Simulation summary

With hybrid DFT (HSE06), we obtain for Ge1 O2 [Pna2₁, no. 33] a computed energy gap of 5.67 eV. In the lab, Ge1 O2 (rutile, P42/mnm) shows a band gap of 4.68 eV. Calculations on Al1 As2 In3 P2 [P3m1, no. 156] (-4.5% [11̄00] uniaxial strain) with hybrid DFT (HSE06) (remark: without LO-TO splitting) yield a top zone-centre optical mode of 393 1/cm. With hybrid DFT (HSE06), we obtain for intermetallic CaAu₄Ag₂ [I4/mmm, no. 139] an enthalpy of formation of -0.33 eV per atom. Calculations on WNi [Pmma] with HSEsol+SOC yield a V/N of 12.7 A^3/atom. Calculations on Cd2 Mg1 S2 Se1 [Imm2, no. 44] with PET-OMAD-S (machine-learned potential) yield an enthalpy of formation of -0.85 eV per atom. With PET-OMAD-S+D3(BJ) (machine-learned potential), we obtain for AlBAs2 [P-4m2] (+1% biaxial strain in the (001) plane, other dimensions held) an elastic strain energy of 2.216 meV/atom and a half-trace of the in-plane stress tensor (compression negative) of 1.982 GPa. Calculations on intermetallic MgYAgCu [F4̄3m, no. 216] with hybrid DFT (HSE06) (remark: doubtful: it includes the strain energy of another functional's geometry) yield an enthalpy of formation of -0.24 eV per atom. Calculations on Sr₂AuAs (strontium gold arsenide) [R3̄m, no. 166] (at the lattice parameters of Sr₂AuP) with hybrid DFT (HSE06) yield a computed energy gap of 0.66 eV. Calculations on intermetallic Sc₁₀CuAu [I4/mmm, no. 139] with PET-OMat-S (machine-learned potential) (remark: without LO-TO splitting) yield a top zone-centre optical mode of 200 1/cm. Calculations on HfS₃ (hafnium sulfide) [P2₁/m, no. 11] with DD-PBE0 yield a computed minimum vertical band gap of 1.949 eV. Measurements on HfS3 (monoclinic ZrSe3-type, P21/m) find a smallest direct gap of 2.3 eV (nanostructure, UV-vis-NIR absorption). Calculations on Br2 Cl4 Fr2 Li1 Sc1 [I4/mmm, no. 139] with PET-MAD-S 1.6 (machine-learned potential) (remark: without LO-TO splitting) yield a top zone-centre optical mode of 280 1/cm. Calculations on Al3 As1 Bi4 In2 [R3m, no. 160] with MACE-MPA-0 (machine-learned potential) yield an enthalpy of formation of 0.03 eV per atom. Calculations on Na2YAgIBr5 [P1] with hybrid DFT (HSE06) yield a B_0 of 12 GPa. With Stillinger-Weber (force field), we obtain for 4H-ZnS [P6₃mc, no. 186] (shear strain of +2.25% between the [11̄00] and [112̄0] directions) an elastic strain energy of 0.706 meV/atom and a shearing stress (τ) of 0.536 GPa. Calculations on ordered Sc₀.₄Al₀.₆N [Imm2, no. 44] with DFT (PBEsol) yield a G_Hill of 67.31 GPa, a VRH-averaged elastic modulus E of 178.2 GPa, a polycrystalline Poisson's ratio ν (Hill average) of 0.324, a longitudinal wave speed c_L in a polycrystal of 8.738 km s⁻¹ and a v_t (polycrystal) of 4.463 km s⁻¹. With rMS-RPBEl, we obtain for ordered ScSe₀.₅S₀.₅ [R3m, no. 160] an electronic DOS in a window of about ±0.4 eV centered on the Fermi energy of 0.319 states/eV per atom. Calculations on BaSrLa2Pt8 [Immm] with DFT (PBEsol) yield a Debye temperature from elastic constants of 169.3 K. Calculations on TiSn₃C₄ (titanium tin carbide) [P3m1, no. 156] with DFT (PBEsol) yield a Debye temperature from elastic constants of 455.6 K. With rVV10, we obtain for Mo2 S1 Se2 Te1 [P3m1, no. 156] (remark: without LO-TO splitting) a top zone-centre optical mode of 340 1/cm. With rSCAN, we obtain for At3 Cs1 Rb2 [P3̄m1, no. 164] (under biaxial strain of -0.5% in the (0001) plane) a computed energy gap of 3.50 eV. With DFT (r2SCAN), we obtain for Cu4SnSiS6 [Cm] (-1.2% biaxial strain in the (001) plane) a V/N of 18.4 A^3/atom. With DFT (PBEsol), we obtain for Te [P3₁21, no. 152] (+0.5% [0001] uniaxial strain) (remark: doubtful: it relaxed to a cell whose proportions differ from the given one's by over 8%) a V/N of 32.1 A^3/atom. In the lab, unstrained Te (P3121) shows a volume of 33.99 Å³/atom (diffraction). With SCAN+rVV10, we obtain for NiPd₃O₄ (nickel palladium oxide) [Fmmm, no. 69] (remark: doubtful: it includes the strain energy of another functional's geometry) a PdO–NiO mixing energy (P42/mmc endmembers as reference) of 13.66 meV/atom. Calculations on BaAu3B2 [P6/mmm] with DFT (PBEsol) yield a computed energy gap of 0.00 eV.